BaCu3InS4 (Ama2): calculated and measured properties

Band gap. Measurements give 2.02 eV (UV-vis diffuse reflectance). Calculations give 0.82 eV with vdW-DF2, 0.87 eV with AM05, 2.03 eV with HSE06, 1.91 eV with r²SCANh, 1.15 eV with r2SCAN, 0.82 eV with PBEsol and 1.14 eV with rSCAN.